body-centered cubic Ag; PBEsol; mean atomic volume 16.7 Å³ per atom; vs observed: Ag (Fm-3m): volume 17.06 Å³/atom (diffraction)